Simulation summary

rhombohedral Ga3FeO6 [No. 146]
functional: PBE
remark: doubtful: it includes the strain energy of another functional's geometry
energy of formation: -1.72 eV/atom

h-MgO [P63/mmc], neutral Mg vacancy, 32-atom cell, O-rich
functional: PBE
defect formation energy: 2.92 eV

tetragonal MnCoAl2 [No. 123]
functional: PBEsol
net moment: 0.51 μB/atom

zinc blende gallium(III) phosphide [No. 216]
functional: rSCAN
calculated smallest direct gap: 2.467 eV
measured: smallest direct gap 2.78 eV (E0 end point of the alloy series)

monoclinic MoAs2 (molybdenum diarsenide) [No. 12]
functional: PET-MAD-S 1.6 (machine-learned potential)
energy of formation: -0.30 eV/atom

FeSi-type ruthenium monosilicide, neutral Ru vacancy (VRu), 32-atom host supercell, Si-rich regime
functional: PBEsol
defect formation energy: 0.23 eV

Fe2CoNi3B6 [Amm2]
functional: r2SCAN
density of states within about 0.4 eV of the Fermi level: 0.313 states/eV per atom
spin polarisation near the Fermi level: -2.55 %
largest spin moment on one atom: 1.647 μB

hexagonal lanthanum(III) chloride
functional: r2SCAN
energy of formation: -2.78 eV/atom
measured: formation enthalpy -255.91 kcal/mol (298 K, solution calorimetry)

ZrPtSi2 [Pmn21], (100) surface, 8.1 Å film
functional: PBEsol
mean distance to the nearest neighbour: 2.532 Å
distance between the film's outermost nuclei: 6.279 Å
shortest distance between two atoms: 2.461 Å

CuAu-I AlInAs2
functional: LDA
energy of mixing from InAs and AlAs in the F-43m structure: 9.436 meV/atom

(10-11) rhombohedral Fe2Ni3 surface [No. 166], 8.5 Å slab
functional: EAM (force field)
surface energy: 1.86 J/m2

(100) tetragonal BaCdSbF surface [No. 129], 9.1 Å slab
functional: HSE06@PBE
calculated smallest direct gap: 1.297 eV

(11-20) rhombohedral AgGaNBr surface [No. 160], 6.7 Å slab
functional: PBEsol
calculated band gap: 0.89 eV

(0001) corundum-type indium(III) oxide surface [No. 167], 4.9 Å slab
functional: RPBE
remark: doubtful: it includes the strain energy of another functional's geometry
surface energy: 1.10 J/m2

monoclinic W3Mo2Si10 [No. 12], Al substitutional on Si (AlSi) (site 3 of 5), 10% Al doping
functional: PBEsol
density of states within about 0.4 eV of the Fermi level: 0.209 states/eV per atom

(001) monoclinic SnGeO4 surface [No. 13], 7.6 Å slab
functional: PBE
electron affinity: 6.49 eV

(001) B1 calcium selenide surface, 8.9 Å slab
functional: PBE
surface energy: 0.37 J/m2

monoclinic In2Ga3As4Sb [No. 8]
functional: PBEsol
lowest optical phonon at the zone centre (negative if imaginary): 47.59 cm⁻¹

Cd2HgSTe2 [Imm2]
functional: LDA
volume: 30.4 Å³/atom

rhombohedral Pt3Te4S2 [No. 146]
functional: r2SCAN
remark: doubtful: it includes the strain energy of another functional's geometry
energy of formation: -0.38 eV/atom

HfZrO4 [P-421m]
functional: PBE
calculated smallest direct gap: 3.789 eV

hexagonal CaEu [No. 187]
functional: r2SCAN
net moment: 4.12 μB/atom

(010) orthorhombic Sr2PdO3 surface [No. 71], 7.9 Å slab
functional: LDA
electron affinity: 3.63 eV

monoclinic Sn4SSe7 [No. 6]
functional: PBE+D3
hole mass (harmonic mean over directions): 0.628 m_e